According to SCAN, rhombohedral ordered KO3I0.5Br0.5 in R3m has a volume of 17.0 Å³/atom. According to r²SCAN, monoclinic Ba2CaO6Ta in C2/m has a volume of 15.4 Å³/atom. At the HISS level, monoclinic Co3Fe2PdPt in Cm shows a volume of 13.8 Å³/atom. At the PBEsol level, A15 trichromium silicide shows a volume of 11.1 Å³/atom. When it is measured, the volume is 11.81 Å³/atom (diffraction). At the HSE06 level, monoclinic Ba2CaGa2P4 in C2/m shows a volume of 25.0 Å³/atom. At the PET-MAD-S 1.6 (machine-learned potential) level, trigonal Mo4Nb5 in P-3m1 shows a volume of 17.1 Å³/atom. According to HSE06, InGa2AlP4 in P3m1 has a volume of 21.7 Å³/atom. At the r²SCAN+D3(BJ) level, tetragonal H4PdRb2 in P4_2/mnm shows a volume of 20.4 Å³/atom. In the lab, it shows a volume of 20.60 Å³/atom (diffraction). According to PBEsol, MgH2OCl2 in Pnma has a volume of 15.0 Å³/atom. According to MACE-MPA-0 (machine-learned potential), tetragonal CeCu2Si2 in I4/mmm has a volume of 16.5 Å³/atom. In experiments on it, the volume is 16.59 Å³/atom (198 K, diffraction). At the SG4 level, monoclinic ordered Hf2.5Zr0.5O in C2 shows a volume of 16.8 Å³/atom. At the PBEsol level, monoclinic ordered Cd0.6Zn0.4Te0.8Se0.2 in Cm shows a volume of 30.2 Å³/atom.